DFT results

With DFT-PBEsol, we obtain for intermetallic CoFe in Pm-3m, cubic (uniaxially strained by +3% along [111]) an average volume per atom of 11.1 A^3/atom. When unstrained CoFe (Pm-3m) is measured, the volume is 11.66 Å³/atom (diffraction).